Simulation summary

B2 RuAl / LDA+SOC / atomic volume 13.0 Å3/atom; vs experimental value: volume 13.39 Å³/atom (diffraction)
α-quartz SiO2 in P3221, -1% biaxial strain in the (0001) plane / HSE06@PBE / theoretical Eg^dir 8.012 eV; vs experimental value: unstrained SiO2 (P42/mnm): optical gap 8.75 eV (single crystal, 290 K, optical absorption threshold)
CuAu-ordered InGaP2 in P-4m2 / r2SCAN / atomic volume 22.9 Å3/atom
trigonal ordered MoS0.75Te1.25 in P3m1 / LDA / atomic volume 21.1 Å3/atom
tetragonal ordered Hf0.5Zr0.5O2 in I-4m2, under +1.5% shear between [110] and [001] / PBEsol / lowest optical phonon frequency at Γ (imaginary shown as negative) 124.9 cm⁻¹ / average high-frequency dielectric constant 4.332 / polarization-averaged long-wavelength refractive index 2.081
monoclinic ReMoC2Se2 in P2/m / SevenNet-l3i5 (machine-learned potential) / atomic volume 15.6 Å3/atom
trigonal ordered Cd0.5Mg0.5S0.5Se0.5 in P3m1, +1.5% axial strain along [1-100] at fixed cross-section / PBE+D4 / conduction-band effective mass 0.15 m_e
rhombohedral Ni2FeTeO6 in R3, ε_biax = -1% in the (0001) plane / PBE (remark: not the ground state; doubtful) / net magnetic moment μ 0.80 Bohr magnetons per atom
rhombohedral ordered NaTa0.5Nb0.5O3 in R3 / PBEsol / theoretical Eg^dir 2.602 eV
rhombohedral PI3 in R-3 / HSE06@PBE / theoretical Eg^dir 2.853 eV
orthorhombic ordered Al0.75Ga0.25P0.5As0.5 in Fmm2 / GW (G0W0 from PBEsol) / theoretical Eg^dir 2.062 eV
rhombohedral ordered AlP0.5Sb0.5 in R3m / RPBE (remark: without LO-TO splitting) / highest-frequency Γ mode without LO–TO splitting 398 cm⁻¹
orthorhombic AuIn3P4 in Pmmm / GFN1-xTB (tight binding) (remark: doubtful: it relaxed to a cell whose proportions differ from the given one's by over 8%; without LO-TO splitting) / highest-frequency Γ mode without LO–TO splitting 274 cm⁻¹
half-Heusler BiPdY / BLYP / atomic volume 26.7 Å3/atom
rhombohedral CdBaOS in R3m, constrained to the BaSrOS lattice / SevenNet-l3i5+D3(BJ) (machine-learned potential) (remark: without LO-TO splitting) / highest-frequency Γ mode without LO–TO splitting 293 cm⁻¹
monoclinic ordered Sn0.5Si0.5Ge4C in Cm, ε_biax = +1.6% in the (010) plane / PET-MAD-S 1.6 (machine-learned potential) / atomic volume 19.9 Å3/atom
monoclinic ordered In0.25Ga0.75As0.75Sb0.25 in Cm, +3% [001] uniaxial strain / LDA / ΔE vs. the undeformed cell 6.458 meV/atom / axial stress under uniaxial loading (tensile positive) 2.719 GPa
rhombohedral YLiPCl in R3m / PBE+D3(BJ) / theoretical Eg^dir 2.292 eV
monoclinic MoTi3N2 in Pc / r2SCAN (remark: doubtful: it includes the strain energy of another functional's geometry) / formation energy per atom -1.21 eV/atom
Cu2Al2HfSnO8 in Imm2 / SevenNet-l3i5 (machine-learned potential) (remark: without LO-TO splitting) / highest-frequency Γ mode without LO–TO splitting 692 cm⁻¹
tetragonal Al8CrLu2 in P4/mmm / PBE / net magnetic moment μ 0.00 Bohr magnetons per atom
MoSSe, two-dimensional crystal, in-plane uniaxial ε = -1.5%, ⊥ shortest lattice translation / PBEsol (remark: doubtful) / EA 4.33 eV
V3CoP4O16 in Pm / r2SCAN / maximum site-projected spin moment 1.840 Bohr magnetons
ordered SnS0.5Se0.5, two-dimensional crystal / PW91 / theoretical Eg^dir 1.310 eV
Li2HfN2 in P-3m1 / PBE (remark: without LO-TO splitting) / highest-frequency Γ mode without LO–TO splitting 635 cm⁻¹
HfWS3Se, two-dimensional crystal, constrained to the WMoS3Se lattice / HSE06 / theoretical E_gap 0.00 eV
Ga2Al2SnO8 in C2/m, +1% uniaxial strain along [001] / PET-OMAD-S (machine-learned potential) / ΔE vs. the undeformed cell 0.743 meV/atom / axial stress under uniaxial loading (tensile positive) 2.265 GPa
L10 FeNi, ε_biax = +3% in the (110) plane / PBEsol / strain component in the direction normal to (110) -4.039 %
ScSbSeTe2 in Imm2 / PET-OMat-S (machine-learned potential) / atomic volume 29.1 Å3/atom
tetragonal TiGeO4 in P-421m / rigid-ion Morse (force field) / atomic volume 9.9 Å3/atom
monoclinic SnSSe in P2/m / r2SCAN+D3(BJ)-ATM / atomic volume 25.0 Å3/atom
ringwoodite (Mg2SiO4) / PBE (remark: doubtful) / harmonic average of the effective mass of holes over crystal directions 7.007 m_e